First-principles data

La2H4Se (space group R-3m) by DFT-r2SCAN -> computed least direct gap 2.50 eV
2H-YCuO2 (space group P63/mmc) by DFT-HSE06 -> computed least direct gap 4.06 eV, computed band gap with spin-orbit coupling 3.93 eV [experiment: YCuO2 (phase not stated): optical gap = 3.5 eV]
YBi3O6 (space group R-3) by DFT-HSE06 -> computed least direct gap 3.62 eV, computed band gap with spin-orbit coupling 3.21 eV
Y3Si6N11 (space group P4bm) by DFT-HSE06 -> computed least direct gap 4.34 eV, computed band gap with spin-orbit coupling 4.31 eV
Mg2TiO4 (space group P4122) by DFT-HSE06 -> computed least direct gap 5.24 eV
3R-ZrCl2 (space group R3m) by DFT-HSE06 -> computed least direct gap 2.04 eV, computed band gap with spin-orbit coupling 1.35 eV
InAsTe3 (space group P2_1/m) by DFT-HSE06 -> computed least direct gap 0.48 eV, computed band gap with spin-orbit coupling 0.09 eV
barium niobium oxide (BaNb2O6) (space group Pmma) by DFT-HSE06 -> computed least direct gap 3.90 eV, computed band gap with spin-orbit coupling 3.29 eV [experiment: BaNb2O6 (C2221): band gap = 3.77 eV (powder, diffuse reflectance)]
In2GeSe (space group I-42d) by DFT-HSE06 -> computed least direct gap 0.49 eV
stannite-type CuZn2InSe4 by DFT-HSE06 -> computed least direct gap 1.44 eV
KGe3As3 (space group Pnma) by DFT-HSE06 -> computed least direct gap 1.30 eV, computed band gap with spin-orbit coupling 1.16 eV
lithium indium selenide (Li5InSe4) (space group Pmmn) by r²SCAN+rVV10 -> computed least direct gap 2.75 eV